{"formula": "tungsten vanadium tin sulfide (W2VSnS8)", "sg": "#44", "xc": "HSE06+D3(BJ)", "ΔHf [eV atom⁻¹]": -0.8}
{"formula": "PbSi5Ge6", "sg": "#21", "xc": "DFT-LDA", "ΔHf [eV atom⁻¹]": 0.1}
{"formula": "uranium copper silicide (UCu2Si2)", "sg": "#129", "xc": "DFT (r2SCAN)", "average DOS within approximately ±0.2 eV of the Fermi level [states/eV per atom]": 0.669, "degree of spin polarisation around EF [%]": 53.64, "maximum local spin moment [μB]": 2.421, "expt.": "UCu2Si2 (I4/mmm): ordered moment 2 μB (for U, neutron powder diffraction)"}
{"formula": "hafnium zirconium tin selenide (Hf2ZrSn2Se10)", "sg": "#164", "xc": "HSEsol", "computed direct band gap [eV]": 1.605}
{"formula": "calcium scandium sulfide (CaScS2)", "sg": "#166", "xc": "PET-OMAD-S (machine-learned potential)", "C44 [GPa]": 68.21, "Poisson's ratio (Hill)": 0.245, "longitudinal sound velocity vl (polycrystalline) [km/s]": 6.819, "polycrystalline shear wave velocity [km/s]": 3.963, "Debye temperature derived from elastic moduli [K]": 489.2}
{"formula": "ScCoBC", "sg": "Pmm2", "xc": "DFT (r2SCAN)", "cell volume per atom [Å3/atom]": 11}
{"formula": "Ni6SiGe", "sg": "#123", "case": "-2% [100] uniaxial strain", "xc": "DFT (PBEsol)", "E_strain [meV per atom]": 3.107, "tension-positive uniaxial stress [GPa]": -4.127}
{"formula": "TaVPt8", "sg": "Cmmm", "xc": "DFT (r2SCAN)", "cell volume per atom [Å3/atom]": 15}
{"formula": "intermetallic Ni3HgAl2", "sg": "#123", "case": "lattice parameters set to Ni3ZnAl2 values", "xc": "vdW-DF-C09", "average DOS within approximately ±0.2 eV of the Fermi level [states/eV per atom]": 0.426}
{"formula": "beryllium potassium fluoride (BeK2F4)", "sg": "#121", "xc": "optB88-vdW", "remark": "doubtful: it includes the strain energy of another functional's geometry", "ΔHf [eV atom⁻¹]": -3.2}
{"formula": "pyrochlore Lu2V2O7", "sg": "Fd-3m", "case": "at 8 GPa", "xc": "DFT (PBEsol)", "degree of spin polarisation around EF [%]": 97.32, "maximum local spin moment [μB]": 0.991, "expt.": "Lu2V2O7 (Fd-3m) at ambient pressure: ordered moment 0.95 μB (powder, for V, 5 K, SQUID saturation moment per V)"}
{"formula": "Sr2AgSn", "sg": "P21/m", "xc": "DFT (PBEsol)", "remark": "without LO-TO splitting", "ω_max(Γ) [cm^-1]": 139}
{"formula": "intermetallic Fe12Co3Ni", "sg": "#221", "xc": "SOGGA", "average DOS within approximately ±0.4 eV of the Fermi level [states/eV per atom]": 0.821, "degree of spin polarisation around EF [%]": -12.92, "maximum local spin moment [μB]": 2.559}
{"formula": "La4PtSeS2", "sg": "#10", "xc": "hybrid DFT (HSE06)", "average DOS within approximately ±0.4 eV of the Fermi level [states/eV per atom]": 0.514}
{"formula": "intermetallic MnCo3Pd2Ni2", "sg": "#115", "xc": "DFT (r2SCAN)", "net magnetization [μB per atom]": 1.5}
{"formula": "intermetallic Cu4Ru2NiAl9", "sg": "#99", "xc": "HSE12s", "average DOS within approximately ±0.4 eV of the Fermi level [states/eV per atom]": 0.220}
{"formula": "intermetallic Pd4AgCuAl2", "sg": "#166", "xc": "DFT (PBEsol)", "ΔHf [eV atom⁻¹]": -0.6}
{"formula": "Cu2ZnGeTe4", "sg": "I-42m", "case": "+2.25% shear strain between [001] and [100]", "xc": "DFT (PBEsol)", "computed band-gap energy [eV]": 0.0}
{"formula": "Hf2TiSiO8", "sg": "Cmm2", "case": "-2% biaxial strain in the (001) plane", "xc": "DFT (PBEsol)", "lattice parameter a [angstrom]": 6.349, "cell length b [angstrom]": 6.400, "c lattice constant [angstrom]": 6.124, "mass density [g/cc]": 7.487, "mean nearest-neighbor separation [angstrom]": 1.876, "minimum first-shell coordination distance d_min of O [angstrom]": 1.792}
{"formula": "indium aluminum nitride (InAl3N4)", "sg": "#6", "xc": "optB88-vdW", "computed direct band gap [eV]": 2.234}
{"formula": "Mn6S4SeTe", "sg": "#8", "case": "+1% [001] uniaxial strain", "xc": "hybrid DFT (HSE06)", "remark": "not the ground state", "maximum local spin moment [μB]": 4.601, "E_strain [meV per atom]": 0.362, "tension-positive uniaxial stress [GPa]": 0.471}
{"formula": "Nb2GaC MAX phase", "sg": "#194", "case": "+1% strain along [0001], no Poisson relaxation", "xc": "hybrid DFT (HSE06)", "computed band-gap energy [eV]": 0.0}
{"formula": "niobium tungsten zirconium sulfide (NbWZr2S8)", "sg": "#156", "case": "at 1.5 gigapascals", "xc": "PBEsol+DMFT", "largest long-lived d-shell local moment in the paramagnetic state [μB]": 0.269, "largest instantaneous d-shell magnetic moment [μB]": 1.694, "quasiparticle mass enhancement": 1.167}
{"formula": "C20H20AsF6O4S12", "sg": "#2", "case": "at 4 gigapascals", "xc": "r2SCAN+D3(BJ)", "remark": "without LO-TO splitting", "ω_max(Γ) [cm^-1]": 3211}